First-principles data

[vdW-DF2] CuAu-type In₀.₅Ga₀.₅As: incompressibility = 39 GPa
[GGA-PBEsol] cubic Ba₂TiSnO₆ in Fm3̄m, #225: heat of formation = -2.81 eV atom⁻¹
[GGA-PBE] rhombohedral CoNiO₂ in R3̄m, #166, -1.2% biaxial strain in the (11-20) plane: calculated E_gap = 0.00 eV
[GGA-PBEsol] TiO₂-II: calculated E_gap = 2.59 eV; vs expt.: TiO2 (Pbcn): optical gap 3.18 eV (nanostructure, roughly, taken as an indirect gap, at an unstated temperature, by EELS and diffuse reflectance, on a nanocrystalline powder)